DFT results

Q: What does r2SCAN+rVV10 give for zinc silicon nitride (space group R3m) (pressure: 2.5 GPa)?
A: The theoretical Eg^dir is 1.175 eV.

Q: What does r²SCAN give for wurtzite BeS (space group P63mc) (-1% biaxial strain in the (0001) plane)?
A: The theoretical Eg^dir is 5.724 eV.

Q: What does WC give for SnSi3 (space group P-4m2) (remark: doubtful: the gap is so narrow that the bands may be crossed or inverted)?
A: The theoretical Eg^dir is 0.417 eV.

In experiments on InS (Pnnm), the smallest direct gap is 2.58 eV (orthorhombic, single crystal, 10 K, optical absorption).
Task: estimate the LAK result for indium monosulfide (space group Pnnm).
Answer: theoretical Eg^dir 2.419 eV

Q: What does HSE06 give for cubic calcium metasilicate perovskite (+4.5% (110) biaxial strain)?
A: The theoretical Eg^dir is 5.393 eV, the strain-induced change in total energy is 58.70 meV/atom and the mean in-plane normal stress in the tension-positive convention is 21.25 GPa.

Task: estimate the HSE03+SOC result for Cs2KRbTe2 (space group P-4m2).
Answer: theoretical Eg^dir 2.239 eV, polycrystalline shear modulus in the Voigt-Reuss-Hill approximation 4.51 GPa, VRH Young's modulus 11.95 GPa, elastic modulus C11 17.21 GPa, elastic modulus C12 9.50 GPa and elastic modulus C13 7.55 GPa

Q: What does HSE06 give for HfO6TiW (space group P1)?
A: The theoretical Eg^dir is 1.635 eV.

Experiment gives unstrained GaN (2H, P63mc) a band gap of 3.39 eV (direct).
Q: What does BEEF-vdW give for wurtzite GaN (space group P63mc) (+2% biaxial strain in the (11-20) plane)?
A: The theoretical Eg^dir is 1.375 eV.

Task: estimate the HSEsol result for AlCuO6Sn2 (space group R3) (pressure: 4 GPa) (remark: doubtful).
Answer: theoretical Eg^dir 1.289 eV

Q: What does evGW0@r2SCAN give for Ge3Si (space group P3m1) (-1% (0001) biaxial strain)?
A: The theoretical Eg^dir is 1.060 eV.

Q: What does TASK give for chalcopyrite BCuSe2 (-1.5% (100) biaxial strain)?
A: The theoretical Eg^dir is 2.003 eV.

Q: What does B3PW91 give for Pb2SrTe3 (space group P-3m1)?
A: The theoretical Eg^dir is 2.094 eV.